Computed values

DFT-PBEsol run on GaP (P63/mmc) finished: atomic volume = 16.6 Å³/atom [measured: GaP (F-43m): volume = 20.24 Å³/atom (diffraction)]
RPBE run on HfSb₆Sr (Cm, No. 8), pressure: 1.5 GPa finished: atomic volume = 29.3 Å³/atom
DFT-PBE run on AlCNbTi (P3̄m1, No. 164), -1.2% uniaxial deformation along [11̄00] finished: atomic volume = 14.3 Å³/atom
SevenNet-l3i5 (machine-learned potential) run on Co₂Cu₂IrPt (P3m1, No. 156), +1.5% uniaxial deformation along [0001] finished: atomic volume = 12.9 Å³/atom
DFT (LDA) run on BN₂Sb (P3̄m1, No. 164) finished: atomic volume = 13.7 Å³/atom
PBE+D3(BJ) run on ordered W₀.₅Mo₀.₅SeTe (P3m1, No. 156) finished: atomic volume = 21.8 Å³/atom
DFT-PBE run on manganese telluride (MnTe) (P6₃/mmc, No. 194), pressure: 16 GPa (remark: doubtful: a missing or small moment may come from starting with too little spin, or none) finished: atomic volume = 16.1 Å³/atom [measured: MnTe (Fm-3m) at ambient pressure: volume = 26.73 Å³/atom (diffraction)]
DFT-PBEsol run on Cu₃Ni₃Sb₂ (Pmm2, No. 25) finished: atomic volume = 13.2 Å³/atom
MACE-MPA-0 (machine-learned potential) run on ordered Ga₀.₅Al₀.₅Sb (P3m1, No. 156) finished: atomic volume = 29.9 Å³/atom
r2SCAN+D3(BJ) run on gallium(II) sulfide (GaS) (P6₃/mmc, No. 194), initial structure: wurtzite finished: atomic volume = 20.9 Å³/atom
rSCAN run on Al3PAs2 (Cmc21) finished: atomic volume = 22.1 Å³/atom
DFT-PBEsol run on SrPbTi2O6 (P4/mmm), -1% biaxial strain in the (001) plane finished: atomic volume = 11.8 Å³/atom
DFT-PBEsol run on ordered HfW₀.₅Mo₁.₅N₃ (P3m1, No. 156), -2.25% equibiaxial strain in (0001) finished: atomic volume = 10.0 Å³/atom
DFT-PBEsol run on gamma-copper(I) iodide, -0.75% equibiaxial strain in (111) finished: atomic volume = 26.0 Å³/atom [measured: unstrained CuI (F-43m): volume = 29.08 Å³/atom (diffraction)]
rev-vdW-DF2 run on ordered W₀.₅Mo₀.₅Se₂ (Pmma, No. 51) finished: atomic volume = 20.6 Å³/atom
PBE+U run on Ni₂O₉P₂V (I4cm, No. 108) finished: atomic volume = 12.9 Å³/atom